Calculated properties

## Sm4GaSbS9 in Aea2, r²SCAN-relaxed geometry
PBE0 results
remark: 4f levels left out
theoretical band gap E_g: 3.77 eV
measured: band gap = 2.23 eV (orthorhombic)

## ThSi2-type BaGe2
PBE+D3 results
theoretical band gap E_g: 0.00 eV
measured: BaGe2 (orthorhombic, Pnma): band gap = 1.0 eV

## DyAs in Fm-3m, r²SCAN-relaxed geometry
r²SCAN+U, with Dy³⁺ and U = 5 eV results
theoretical band gap E_g: 0.00 eV

## Cs3Nb2AsSe11 in Cc, at the r2SCAN+rVV10 geometry
DD-RSH-CAM with spin-orbit coupling results
theoretical band gap E_g: 2.35 eV

## inverse spinel MgFe2O4 in Imma, r2SCAN+U relaxed structure
G₀W₀@HSE06 with spin-orbit coupling results
theoretical band gap E_g: 3.63 eV

## Tl3TaS4 in I-43m, on the r2SCAN+rVV10 structure
PBE0 results
theoretical band gap E_g: 3.90 eV
measured: band gap = 2.6 eV

## YCd4O(BO3)3 in Cm, r²SCAN-relaxed geometry
HLE17 results
theoretical band gap E_g: 3.32 eV

## olivine Tm2ZnS4, r²SCAN-relaxed geometry
G₀W₀@PBE results
remark: 4f levels left out
theoretical band gap E_g: 3.80 eV
measured: band gap = 3.6 eV (olivine type)

## Zn3In2S6 in P3m1, on the r2SCAN+rVV10 structure
DFT-HSE06 results
theoretical band gap E_g: 0.79 eV
measured: band gap = 2.8 eV (optical absorption)

## pyrite-type RuS2 in Pa-3
B3LYP results
theoretical band gap E_g: 2.50 eV
measured: band gap = 1.3 eV

## rhombohedral Bi2Se3 in R-3m
DFT-r2SCAN results
theoretical band gap E_g: 0.84 eV
measured: band gap = 0.3 eV (rhombohedral, single crystal)

## rock-salt TmAs in Fm-3m
r²SCAN0 results
remark: 4f levels left out
theoretical band gap E_g: 0.00 eV